[PW91] RuCoAl2 [I4/mmm], +1% uniaxial strain along [100]: theoretical energy band gap = 0.0 eV
[HSE] ordered ZnS0.5Te0.5 [R3m], +1.5% uniaxial strain along [0001]: theoretical energy band gap = 1.2 eV; vs observed: unstrained ZnS0.5Te0.5 (alloy): band gap = 2.36 eV
[GGA-PBEsol] Cd4S2SeTe [Cmmm]: theoretical energy band gap = 0.0 eV
[PBE0] Cu2GaAlO4 [P-3m1], +0.5% uniaxial strain along [11-20]: theoretical energy band gap = 3.6 eV; vs observed: unstrained CuAl0.5Ga0.5O2 (alloy, R-3m): band gap = 2.84 eV (optical absorption)
[HSE] chalcopyrite AgAlTe2: theoretical energy band gap = 2.0 eV; vs observed: band gap = 2.27 eV (chalcopyrite, 300 K)
[GGA-PBE] ordered Cd0.25Zn0.75O [Amm2], +1.5% biaxial strain in the (001) plane: theoretical energy band gap = 0.2 eV; vs observed: Cd0.25Zn0.75O (alloy, P63mc): band gap = 2.46 eV (film, near-band-edge luminescence)
[GLLB-SC] trigonal Se [P3_121], -1% uniaxial strain along [11-20]: theoretical energy band gap = 1.5 eV; vs observed: unstrained Se (hexagonal selenium, P3121): band gap = 1.8 eV (quoted experimental value)
[GGA-PBE] NaCl-type HfC, at 20 GPa: theoretical energy band gap = 0.0 eV